Computed values

FeMn₃Pd₃ in Cm by HSE06 hybrid DFT (remark: not the ground state) => calculated band-gap energy 0.00 eV
CaGa₂Te₄ in P-42m by r2SCAN meta-GGA => calculated band-gap energy 0.81 eV
Ag4CdHgSn2S4Se4 in P1 by r²SCAN-L => calculated band-gap energy 0.15 eV
lacunar spinel Nb₄GaS₈, at 2 GPa by HSE06 hybrid DFT => calculated band-gap energy 0.00 eV [expt.: Nb4GaS8 (cubic lacunar spinel, F-43m) at ambient pressure: band gap 0.13 eV (single crystal, 300 K, infrared reflectivity)]
Mo₆Al₇ in R-3m by HLE17 => calculated band-gap energy 0.00 eV
TiMn₂S₆ in P-3m1 by mBEEF => calculated band-gap energy 0.00 eV
TiV₃Te₈ in R-3m, spins 120° order by r²SCAN+D3(BJ) => calculated band-gap energy 0.00 eV
K₂AgCl in Cmcm by GAM => calculated band-gap energy 0.00 eV
CoAu6In2 in C2/m by OFR2 => calculated band-gap energy 0.00 eV
SrPbMgH₆ in P3m1 by N12 => calculated band-gap energy 1.16 eV
LiHTe in Pmc21, +1.5% biaxial strain in the (100) plane by DFT (PBEsol) => calculated band-gap energy 1.88 eV
C4F4S3 in P-1 by DD-RSH-CAM => calculated band-gap energy 5.15 eV
cubic cadmium selenide in F-43m, +2.4% biaxial strain in the (110) plane by evGW0@r²SCAN => calculated band-gap energy 1.42 eV [expt.: unstrained CdSe (sphalerite, F-43m): band gap 1.7 eV (300 K, direct)]
MgNa₂SnTe₄ in I-4 by DSH => calculated band-gap energy 2.51 eV
YBiO₃ in P-3m1 by rMGGAC => calculated band-gap energy 2.59 eV [expt.: YBiO3 (defective fluorite-type cubic, Fm-3m): smallest direct gap 3.6 eV (film, spectroscopic ellipsometry and optical transmission)]
HfZrB₄ in P6/mmm by OFR2 => calculated band-gap energy 0.00 eV
RbPtO₆I in P-31c by DFT-LDA => calculated band-gap energy 1.99 eV
rock-salt ZnO in Fm-3m, -1.5% uniaxial strain along [111], other dimensions held by r2SCAN meta-GGA => calculated band-gap energy 1.63 eV [expt.: unstrained ZnO (hexagonal): band gap 3.2 eV (300 K, direct)]
Mo₃GeSi₅ in I4mm by HSE06 hybrid DFT => calculated band-gap energy 0.00 eV
Rb₂ZnSnTe₄ in I-42m, -1.5% uniaxial strain along [001] by HSE06 hybrid DFT => calculated band-gap energy 1.58 eV
PdPtLiZn in I4/mmm by HSE06 hybrid DFT => calculated band-gap energy 0.00 eV
VCo₃ in P6₃/mmc, +3% biaxial strain in the (0001) plane by HISS => calculated band-gap energy 0.00 eV
black orthorhombic cesium lead triiodide, +0.75% biaxial strain in the (001) plane by M06-SX => calculated band-gap energy 3.46 eV
AgCu₂GaS₄ in Pmn2₁, -3% uniaxial strain along [001] by r²SCAN-L => calculated band-gap energy 0.00 eV
SrMgNi₄Sn₂ in R-3m by r2SCAN meta-GGA => calculated band-gap energy 0.00 eV
Ti₃MoSe₆ in R-3 by DFT (PBEsol) => calculated band-gap energy 0.00 eV
UPt₂P₂ in P4/nmm by HSE06 hybrid DFT => calculated band-gap energy 0.00 eV
CuSbS in Pmn2₁ by r²SCAN+D3(BJ) => calculated band-gap energy 0.00 eV
Hf₄C₂GeZn in P-6m2 by PBEsol+SOC => calculated band-gap energy 0.00 eV
Ti5WMn4 in P4/mmm by HSE06 hybrid DFT => calculated band-gap energy 0.00 eV
Lu2AsTe in P3m1 by HISS+SOC => calculated band-gap energy 0.00 eV
KAgHgS₂ in P1 by HSE03 => calculated band-gap energy 1.34 eV